Computed values

formula  symmetry  system  experimental value  method  volume [Å³ per atom]
theta-Al2O3  C2/m  -  volume 9.37 Å³/atom (diffraction)  LDA  9
LiAg3Cl4  C2/m  (001) biaxial strain, ε = +1.5%  -  PBE  21
NbPtSe4  P2/m  at 8 GPa  -  r²SCAN+D3(BJ)  20
Ce3Al  Pm-3m  -  Ce3Al (P63/mmc): volume 29.27 Å³/atom (diffraction)  PET-OMat-S (machine-learned potential)  26